{"formula": "Cu2GaInO4", "sg": "P-3m1", "xc": "SevenNet-0 (machine-learned potential)", "formation energy from the elements [eV per atom]": -1.2}
{"formula": "PdSn4", "sg": "Ccce", "lab value": "formation enthalpy -135 kJ/mol", "xc": "PBE", "remark": "doubtful: it includes the strain energy of another functional's geometry", "formation energy from the elements [eV per atom]": -0.1}
{"formula": "InBNAs", "sg": "P3m1, trigonal", "xc": "rev-vdW-DF2", "formation energy from the elements [eV per atom]": -0.1}
{"formula": "ordered GaTe0.5S0.5", "sg": "R-3m, rhombohedral", "xc": "PBE", "remark": "doubtful: it includes the strain energy of another functional's geometry", "formation energy from the elements [eV per atom]": -0.3}